First-principles data

Crystal	Symmetry	System	Theory	Remark	Result	measured
orthorhombic AlAuInSc	Pmmm, #47	at the lattice parameters of ScInGaAl	HSE06	-	theoretical Eg 0.00 eV	-
rhombohedral Cu₃Rh₂	R3̄m, #166	-	HSE03	-	theoretical Eg 0.00 eV	-
tetragonal HfY₂C₃	I4/mmm, #139	-	r2SCAN	-	e-ph resistivity at 300 K (I ∥ ab) 16.24 uOhm cm; phonon resistivity ρph parallel to c at T = 300 K 21.82 uOhm cm; electron-phonon mass enhancement parameter λ 0.615; electron mean free path (EMFP) at 300 K 5.338 nm	-
ZrGeO4	I41/a	+1.6% biaxial strain in the (100) plane	PET-OMAD-S (machine-learned potential)	-	atomic volume 10.6 Å^3/atom	unstrained ZrGeO4 (I41/a): volume = 10.41 Å³/atom (diffraction)
PbSnSSe	P2/m	-0.5% uniaxial strain along [100]	GAM	-	atomic volume 29.6 Å^3/atom	-
InAsO4	I-4	on the lattice of InPO4	DD-r2SCANH	-	theoretical direct band gap 7.200 eV	-
tetragonal SnPt₂TiCa	I4̄m2, #119	-	r2SCAN+SOC	-	atomic volume 20.6 Å^3/atom	-
tetragonal In₂MgGeN₄	I4̄2m, #121	-	LDA	-	theoretical direct band gap 0.963 eV	-
rhombohedral KHF₂	R3̄m, #166	-	optPBE-vdW	-	formation energy from the elements -2.36 eV/atom	KHF2 (I4/mcm): formation enthalpy = -927.8 kJ/mol, or -2.404 eV/atom (298.15 K, evaluated thermochemical table)
Zn5S2SeTe2	R3m	-	PBEsol	-	K0 61 GPa	-
WRu2Cu	Cmcm	-	r2SCAN	-	theoretical density 13.69 g/cm^3; nearest-neighbor distance averaged over all atoms 2.591 angstrom; lattice constant a 5.788 angstrom; b-axis length 8.768 angstrom; unit cell dimension c 4.298 angstrom; average Cu-site bond length (12 nearest neighbors) 2.691 angstrom	-
tetragonal AgLaOSe	P4/nmm, #129	-	r2SCAN+D3(BJ)	-	atomic volume 19.7 Å^3/atom	-
rhombohedral Mn₃CrMo₂	R3̄m, #166	biaxial ε∥ = +0.5%, (0001) plane	HSE06	-	atomic volume 12.1 Å^3/atom	-
monoclinic GeSnTeSe	Cm, #8	-	SevenNet-0 (machine-learned potential)	doubtful: it relaxed to a cell whose proportions differ from the given one's by over 8%	G_Hill 5.82 GPa; modulus of elasticity (Hill average) 15.97 GPa; ω_max(Γ) of the simulation cell 169.5 1/cm; Poisson's ratio (Hill) 0.372; longitudinal acoustic velocity (polycrystalline average) 2.249 km s⁻¹; polycrystalline transverse sound velocity 1.016 km s⁻¹	-
orthorhombic TiGe	Pnma, #62	at the lattice parameters of ZrGe	r2SCAN	-	lowest optical-branch frequency at the BZ center (negative for an imaginary mode) 71.23 1/cm	-
Pt2Cu2InSn	I4mm	-	MACE-MPA-0 (machine-learned potential)	-	lowest optical-branch frequency at the BZ center (negative for an imaginary mode) 66.16 1/cm	-